Computed values

Task: estimate the DFT-r2SCAN result for GaLuF6 [R-3].
Answer: modulus of rigidity (G) 27 GPa and Young's modulus 49 GPa

Q: What does DFT-r2SCAN give for Ga3O4F [Pnnm]?
A: The E_f is -2.18 eV/atom.

Task: estimate the DFT-r2SCAN result for Cu3YS3 [Pnma].
Answer: theoretical smallest valence-to-conduction band separation at the same k-point 1.65 eV and theoretical SOC-corrected band gap 1.53 eV
In experiments on Cu3YS3 (trigonal, P-3), the band gap is 1.78 eV (conductivity).

Q: What does DFT-r2SCAN give for Ti3CuBiSr3O12 [R3c]?
A: The bulk elastic modulus is 143 GPa.

Q: What does DFT-r2SCAN give for AlGa2N3 [Imm2]?
A: The theoretical smallest valence-to-conduction band separation at the same k-point is 2.96 eV.
Experimentally, AlGa2N3 (alloy, P63mc) has a band gap of 4.09 eV (film, photoluminescence peak).

Q: What does DFT-r2SCAN give for a (310)-oriented surface of Ga4Re12W13 [I-43m]?
A: The electron work function is 4.61 eV.

Q: What does HSE06 with spin-orbit coupling give for Pd3K4S2 [P-3m1]?
A: The theoretical energy band gap is 0.34 eV.

Q: What does DFT-HSE06 give for Hf4CaN6 [P2/m]?
A: The theoretical energy band gap is 2.37 eV.

Q: What does r2SCAN+rVV10 give for Mg3TeSe2 [Imm2]?
A: The total magnetic moment per atom is 0.00 μB per atom.

Q: What does r2SCAN+rVV10 give for ordered In0.5Ga0.5Te0.5Se0.5 [P-6m2]?
A: The modulus of rigidity (G) is 16 GPa and the Young's modulus is 40 GPa.

Task: estimate the DFT-r2SCAN result for a (101)-oriented surface of Zr8N5 [P-4m2].
Answer: surface energy per unit area 2.21 J/m²

Task: estimate the DFT-r2SCAN result for Co13Mn8Sb8 [F-43m].
Answer: theoretical density 8.73 g/cm^3, decomposition energy (negative if stable) 41 meV/atom, cohesive energy (E_coh) 3.84 eV/atom and DOS at the Fermi level 0.36 per eV per atom

Q: What does DFT-r2SCAN give for MnAs2 [Pa-3]?
A: The volume per atom is 18.6 A^3/atom.

Q: What does DFT-HSE06 give for Nb8BaO14 [Pbam]?
A: The theoretical energy band gap is 0.90 eV.

Q: What does DFT-r2SCAN give for Au2TmEr [P21/m]?
A: The E_f is -0.99 eV/atom.

Q: What does DFT-r2SCAN give for the (001) surface of W17GaP2 [P4/mmm]?
A: The surface energy per unit area is 0.14 J/m².

Q: What does r2SCAN+rVV10 give for Cu(NO3)2 [P21/c]?
A: The volume per atom is 12.0 A^3/atom.
Experiment gives Cu(NO3)2 (Pmn21) a volume of 12.92 Å³/atom (diffraction).

Task: estimate the PBEsol ΔSCF, scaled to measurement result for AlSrSiN3 [Cc].
Answer: estimated E_abs (Ce³⁺, lowest 4f→5d) 2.94 eV

Q: What does DFT-r2SCAN give for Pt4Co5 [Cmcm]?
A: The theoretical density is 15.13 g/cm^3 and the DOS at the Fermi level is 0.63 per eV per atom.

Task: estimate the r2SCAN+rVV10 result for GeSO6Se [P213].
Answer: volume per atom 12.4 A^3/atom

Task: estimate the HSEsol result for Ca4Mg3Zn8OsC16O48 [R-3].
Answer: theoretical energy band gap 2.87 eV

Task: estimate the DFT-r2SCAN result for Re4MnIr5 [Pmma].
Answer: maximum atomic magnetic moment μ_max 3.52 μ_B, μ_0M 0.00 T, abs(P(E_F)) 0.00 % and ferromagnetic stabilization energy relative to the lowest competing magnetic order -278 meV per magnetic atom

Q: What does DFT-PBEsol give for Ag3Sr4As4 [P63/mmc]?
A: The E_f is -0.82 eV/atom.

Task: estimate the DFT-r2SCAN result for Li9Ti20N30 [C2].
Answer: bulk elastic modulus 191 GPa